{"formula": "CoRuSi", "sg": "P4/nmm", "xc": "r²SCAN", "mean Bader atomic volume of cobalt [Å^3]": 10.2, "mean Bader atomic volume of ruthenium [Å^3]": 15.9, "mean Bader atomic volume of silicon [Å^3]": 10.4}
{"formula": "monoclinic CrO4Sr", "xc": "GW (G0W0 from r2SCAN)", "computed energy gap [eV]": 5.32, "measured": "optical gap = 2.45 eV (taken as an indirect gap, at an unstated temperature, by optical absorption, on a single crystal)"}
{"formula": "N4PdTi6", "sg": "Cmcm", "xc": "HSE", "computed energy gap [eV]": 0.00}
{"formula": "FeC6N2H4Br2", "sg": "Pmc21", "xc": "HSE", "computed minimum direct band gap [eV]": 2.39}
{"formula": "Li2N5Ta3", "sg": "C2/m", "xc": "r²SCAN", "imaginary dielectric function ε_2 (interband only) at 0.5 eV": 64, "imaginary dielectric function ε_2 (interband only) at 0.75 eV": 31, "imaginary dielectric function ε_2 (interband only) at 1 eV": 14, "imaginary dielectric function ε_2 (interband only) at 1.25 eV": 7.6, "imaginary dielectric function ε_2 (interband only) at 1.5 eV": 4.9, "imaginary dielectric function ε_2 (interband only) at 2 eV": 4.8}
{"formula": "AuPd6Zn3", "sg": "P21/m", "xc": "r²SCAN", "volume [A^3/atom]": 14.6}
{"formula": "La4Sn2N", "sg": "P21/m", "case": "119Sn Mössbauer spectrum", "xc": "r²SCAN", "⟨δ⟩ relative to CaSnO3 or SnO2 [mm/s]": 1.89}
{"formula": "Cu2H2KO10Se2", "sg": "C2/m", "xc": "r²SCAN", "largest local spin moment inside an integration sphere [Bohr magnetons]": 0.31}
{"formula": "In5Sr", "sg": "P6/mmm", "xc": "r²SCAN", "In 5s electron count per atom (filled states)": 1.3, "E_F-referenced center of mass of the occupied In 5s partial DOS [eV]": -4.96, "In 5p electron count per atom (filled states)": 2.0, "E_F-referenced center of mass of the occupied In 5p partial DOS [eV]": -2.89}
{"formula": "CaSr5Zn6", "sg": "Cmmm", "xc": "r²SCAN", "small-sphere absorption in water over the 400–700 nm range [μm²/μm³]": 37, "small-sphere absorption in water over the 700–1350 nm range [μm²/μm³]": 7.6}
{"formula": "AgIn3Zr4", "sg": "I4/mmm", "xc": "r²SCAN", "volume [A^3/atom]": 21.4}
{"formula": "CuTe4V2", "sg": "Fd-3m", "xc": "r2SCAN+rVV10", "DOS(E_F) (with SOC) [per eV per atom]": 0.52}
{"formula": "C16H32O4", "sg": "P-1", "xc": "r2SCAN+rVV10", "second-order elastic constant C44 [GPa]": 5.6, "second-order elastic constant C55 [GPa]": 6.0, "second-order elastic constant C66 [GPa]": 4.1, "second-order elastic constant C14 [GPa]": -0.2, "second-order elastic constant C15 [GPa]": 0.6, "second-order elastic constant C16 [GPa]": -0.5}
{"formula": "AgSr2Zn", "sg": "Fm-3m", "xc": "r²SCAN", "unscreened plasma frequency [eV]": 5.10, "root-mean-square Fermi velocity [×10⁵ m/s]": 5.88, "interconnect figure of merit ρλ [×10⁻¹⁶ Ω m²]": 12.1}
{"formula": "PtS3Te4Y8", "sg": "R-3m", "xc": "r2SCAN+rVV10", "mean Bader atomic volume of yttrium [Å^3]": 16.2, "mean Bader atomic volume of platinum [Å^3]": 36.2, "mean Bader atomic volume of tellurium [Å^3]": 39.2, "mean Bader atomic volume of sulfur [Å^3]": 28.5}
{"formula": "monoclinic N3Na", "xc": "r²SCAN", "bulk modulus B [GPa]": 26, "measured": "bulk modulus = 17.56 GPa (equation of state)"}